{"formula": "ordered Zr₀.₇₅Ti₀.₂₅Se₂", "sg": "Pmm2", "case": "nanosheet, 2L", "xc": "PBE+D3(BJ)", "remark": "doubtful", "ionization potential (IP) [eV]": 5.73}
{"formula": "rhombohedral GeSe(112̄0) surface", "case": "21.5 Å thick", "xc": "DFT (r2SCAN)", "ionization potential (IP) [eV]": 4.69, "lab value": "GeSe (orthorhombic (GeS-type, Pnma)): ionisation energy = 5.47 eV (photoemission)"}
{"formula": "gamma-GaSe", "case": "nanosheet, 2L", "xc": "HSE06+D4", "ionization potential (IP) [eV]": 5.97, "lab value": "GaSe (P-6m2): ionisation energy = 5.4 eV (ultraviolet photoemission in ultrahigh vacuum)"}
{"formula": "SnO", "sg": "Pmn2₁", "case": "nanosheet, 1 ML", "xc": "r²SCAN+rVV10", "ionization potential (IP) [eV]": 5.72, "lab value": "SnO (P4/nmm): ionisation energy = 4.65 eV (film, p-type, measured in air, photoelectron spectroscopy in air)"}
{"formula": "BaH2", "sg": "Pnma", "case": "(010) surface, 10.3 Å film", "xc": "optB88-vdW", "ionization potential (IP) [eV]": 3.89}
{"formula": "MgCdSSe(112̄0) surface", "sg": "P3m1", "case": "16.7 Å thick", "xc": "DFT (r2SCAN)", "ionization potential (IP) [eV]": 6.47}
{"formula": "wurtzite CdTe", "sg": "P63mc", "case": "(11-20) surface, 6.9 Å film", "xc": "DFT (LDA)", "ionization potential (IP) [eV]": 5.69, "lab value": "CdTe (F-43m): ionisation energy = 5.9 eV (photoemission threshold)"}
{"formula": "Mg₂CdZnS₄(112̄0) surface", "sg": "P3m1", "case": "6.0 Å thick", "xc": "DFT-PBE", "ionization potential (IP) [eV]": 6.17}
{"formula": "CdCl₂", "sg": "P4̄m2", "case": "nanosheet, 5L", "xc": "r²SCAN+D3(BJ)", "ionization potential (IP) [eV]": 8.17}
{"formula": "GaN", "case": "thin (110)-oriented layer, about 10 Å thick, with indium in place of the outermost gallium", "xc": "DFT (LDA)", "ionization potential (IP) [eV]": 5.07}
{"formula": "Y₂CH₂(112̄0) surface", "sg": "P3̄m1", "case": "7.3 Å thick", "xc": "DFT-PBEsol", "ionization potential (IP) [eV]": 2.43}
{"formula": "GaAl₂As₃(100) surface", "sg": "I4̄m2", "case": "8.0 Å thick", "xc": "PBE+D3(BJ)", "ionization potential (IP) [eV]": 5.12}
{"formula": "Cd2SnO4", "sg": "Pbam", "case": "(010) surface, 5.0 Å film", "xc": "DFT-PBEsol", "ionization potential (IP) [eV]": 5.71}
{"formula": "3R-WS₂", "sg": "R3m", "case": "nanosheet, 3L", "xc": "PBE+D3(BJ)", "remark": "doubtful", "ionization potential (IP) [eV]": 5.00, "lab value": "WS2 (R3m): ionisation energy = 5.74 eV (film, 1 layer)"}
{"formula": "HfSnO4", "sg": "Cmmm", "case": "(010) surface, 10.2 Å film", "xc": "DFT-PBE", "ionization potential (IP) [eV]": 7.02}
{"formula": "PbCdSeTe", "sg": "R3m", "case": "(11-20) surface, 8.7 Å film", "xc": "revPBE", "ionization potential (IP) [eV]": 5.02}